First-principles data

When InBiSe3 (space group R3m) is calculated with vdW-DF3-opt2, the calculated band gap is 0.61 eV. Experimentally, InBiSe3 (alloy, R-3m) has a band gap of 0.85 eV (film, optical).
When RbZn2BO3F2 (space group R32) is calculated with r2SCAN+rVV10, the calculated band gap is 4.21 eV.
We ran HSEsol on SnIn2Cl6 (space group Fm-3m) and found that its calculated band gap is 2.76 eV.
We ran r²SCAN on Ba3Bi2O7 (space group I4/mmm) and found that its calculated band gap is 0.00 eV.